First-principles data

Compound	Symmetry	System	experiment	Method	Remark	Result
Zn2Al2Se3Te2	P-3m1	-	-	HSE06+D3	without LO-TO splitting	maximum zone-center phonon frequency (no LO-TO splitting) 470 cm-1
W-Al compound WAl	P4/nmm	-	-	PBEsol	without LO-TO splitting	maximum zone-center phonon frequency (no LO-TO splitting) 368 cm-1
ZnSn2SSe2	P3m1	-	-	r2SCAN	-	heat of formation -0.5 eV atom⁻¹
LaZrCo2Si2 (lanthanum zirconium cobalt silicide)	P-3m1	-1% biaxial strain in the (0001) plane	-	PBEsol	without LO-TO splitting	maximum zone-center phonon frequency (no LO-TO splitting) 339 cm-1
ScAuAg	I4mm	-	-	HSE12s	-	calculated band gap E_g 0.0 eV
Ga4In2Sb5P	Cm	-	-	PBEsol	-	shear modulus (VRH average) 27.39 GPa; aggregate Young's modulus Y (VRH) 69.68 GPa; highest Gamma-point phonon wavenumber of the calculated cell 324.2 cm-1; energy of mixing ΔE_mix (reference states: InGa2P3 and InGa2Sb3, both in space group Cmc21) 27.70 meV per atom; polycrystalline Poisson's ratio ν (Hill average) 0.272; empirical-model Hv 4.136 GPa
Pb4SnS4Se	R-3m	-	-	PBEsol	-	heat of formation -0.5 eV atom⁻¹
zinc-blende GaAs	-	+4.5% shear strain between [001] and [110]	unstrained GaAs (F-43m): highest zone-centre phonon 269.1 cm⁻¹ (polycrystal, 295 K, micro-Raman)	PET-OMAD-S (machine-learned potential)	without LO-TO splitting	maximum zone-center phonon frequency (no LO-TO splitting) 262 cm-1
PbK2Se2O8	R-3m	-1.6% biaxial strain in the (11-20) plane	-	TPSSh	-	calculated direct gap E_g,dir 5.266 eV
Mg2PbHgTe4 (magnesium lead mercury telluride)	P3m1	-	-	WC	-	atomic volume 37 Å^3/atom
Ni3B (nickel boride)	R-3c	-	Ni3B (orthorhombic, Pnma): formation enthalpy -88.9 kJ/mol (298 K)	RPA@r²SCAN	-	heat of formation 0.0 eV atom⁻¹
Zn4SSe3	Cm	-	-	WC	doubtful: it includes the strain energy of another functional's geometry	heat of formation -0.7 eV atom⁻¹
AlGaCdSSe3	P1	+2% biaxial strain in the (001) plane	-	r2SCAN	-	lowest ω_opt(Γ) (< 0 if imaginary) 65.86 cm-1
SrMg3Cu2	P6/mmm	-	-	PBEsol	without LO-TO splitting	maximum zone-center phonon frequency (no LO-TO splitting) 329 cm-1
Y-Au-In compound Y3Au2In	P4/mmm	+1% biaxial strain in the (100) plane	-	r²SCAN+SOC	-	electronic density of states near the Fermi level (within about 0.2 eV) 0.563 states/eV per atom; strain energy 1.715 meV per atom; mean in-plane stress (negative in compression) 1.070 GPa
FeNi2Ge (iron nickel germanide)	Fm-3m	-	-	HSE06	-	lowest ω_opt(Γ) (< 0 if imaginary) 154.1 cm-1
HfZr2PbO8 (hafnium zirconium lead oxide)	I-42m	-	-	PBEsol	-	lowest ω_opt(Γ) (< 0 if imaginary) 50.68 cm-1; mean high-frequency relative permittivity 6.078; static refractive index n(0) averaged over directions 2.465; birefringence Δn (n_e − n_o) -0.164
AlGe2Sb	I-42d	+0.8% biaxial strain in the (001) plane	-	HSE06	-	length of lattice vector a 5.993 angstrom; cell length c 11.90 angstrom; ρ_calc 4.570 g/cm3; mean nearest-neighbor separation 2.551 angstrom; d_min(Ge–first shell) 2.511 angstrom; maximum distance from Ge to its first-shell neighbors 2.671 angstrom
Ca-La-Cu compound CaLaCu	Cmcm	-	-	PBEsol	-	electronic density of states near the Fermi level (within about 0.2 eV) 1.063 states/eV per atom
Zr3TiBi2As2 (zirconium titanium bismuth arsenide)	P3m1	-	-	r²SCAN-L	-	atomic volume 22 Å^3/atom
Nb-Cr-Mn compound Nb2CrMn	Fm-3m	-1% uniaxial strain along [001]	-	SCAN+rVV10	-	atomic volume 14 Å^3/atom
La2LuO3	P-3m1	-	-	TM	-	atomic volume 15 Å^3/atom
MgGa2SiSb4	I-42m	-	-	PET-OMat-S+D3(BJ) (machine-learned potential)	doubtful	isotropic average of the lattice thermal conductivity tensor at 300 K 11.37 W/m-K; basal-plane (⊥ c) lattice thermal conductivity at T = 300 K 11.79 W/m-K; c-axis lattice thermal conductivity at 300 K 10.54 W/m-K; orientation-averaged phonon thermal conductivity at 300 K for isotopically pure material 11.51 W/m-K
MgHf2C (magnesium hafnium carbide)	P6_3/mmc	-	-	MS-B86bl	-	atomic volume 18 Å^3/atom